Computed values

compound; space group; case; theory; remark; result; lab value
RhZrSi2; Pnma; -; DFT-r2SCAN; -; net magnetization 0.00 μB/atom; -
TaPrO4; P2_1/c; -; DFT-r2SCAN; -; bulk modulus 150 GPa; -
Sn2Co3Fe3; Pmmm; -; DFT-r2SCAN; -; net magnetization 1.55 μB/atom; -
Cd5TeS4; I-4m2; -; DFT-HSE06; -; formation energy per atom -0.71 eV atom⁻¹; -
Mo3V6Ti; P2_1/m; -; DFT-r2SCAN; -; formation energy per atom -0.07 eV atom⁻¹; -
Cu2FeSc8; C2/m; -; r²SCAN+rVV10; -; V/N 19.8 A^3/atom; -
Ir2ZrBa3O9; P6_3/mmc; -; DFT-r2SCAN; -; V/N 13.9 A^3/atom; -
Mg2Ca3Ba2; Cmmm; -; DFT-PBEsol; -; formation energy per atom -0.01 eV atom⁻¹; -
Gd2Te4O11; C2/c; -; DFT-HSE06; -; calculated electronic band gap 4.65 eV; -
Ag2HgSiSeS3; Cm; neutral Ag vacancy; DFT-r2SCAN; -; total magnetic moment change ΔM upon vacancy formation 0.00 μB; -
OsCa4N4; P-1; -; DFT-r2SCAN; -; formation energy per atom -0.78 eV atom⁻¹; -
Rb2GeSe3; C2/m; neutral selenium vacancy (VSe), under selenium-rich conditions; r²SCAN+rVV10; -; energy of formation 1.47 eV; -
NbTmSr2O6; Imm2; -; r²SCAN+rVV10; -; V/N 14.1 A^3/atom; -
Ba3Si2As4; C2/c; -; r²SCAN+rVV10; -; V/N 30.2 A^3/atom; volume 30.00 Å³/atom (diffraction)
AcSn5; Immm; -; DFT-r2SCAN; -; minimum anti-site pair energy 1.74 eV; -
ScLiO2; I4_1/amd; -; r²SCAN+rVV10; -; "volumetric mass density 3.47 g/cm3; energy relative to competing phases -72 meV per atom; cohesion energy 6.18 eV atom⁻¹"; -
BaNi2Ge2; I4/mmm; (102) surface, no spin; DFT-r2SCAN; -; surface energy per unit area 0.87 J/m^2; -
Be8ZrSi7As4P12; P1; -; DFT-HSE06; -; net magnetization 0.00 μB/atom; -
Ga2S5; C2/m; -; r²SCAN+rVV10; -; formation energy per atom -0.43 eV atom⁻¹; -
W4Ta5; I4/mmm; -; r²SCAN, quasi-harmonic to first order; -; "r2SCAN-calculated average linear thermal expansivity at T = 300 K 5.3 ppm/°C; mean α_L (r²SCAN, 300–1000 K) 5.5 ppm/°C; average Grüneisen parameter at 300 K (r2SCAN) 1.64; thermal pressure coefficient αK_T at 300 K calculated with r²SCAN 3.92 MPa/K"; -
Hf3C2Sb (0001); P6_3/mmc; -; DFT-r2SCAN; -; surface energy per unit area 1.40 J/m^2; -
Al7PtCd16Ag8O32; Cm; -; DFT-r2SCAN; the magnetic order is undecided; net magnetization 0.02 μB/atom; -
FeTi (110); Pm-3m; spin polarisation off; DFT-r2SCAN; -; surface energy per unit area 2.95 J/m^2; -
ReP4; P-1; -; DFT-r2SCAN; -; formation energy per atom -0.39 eV atom⁻¹; -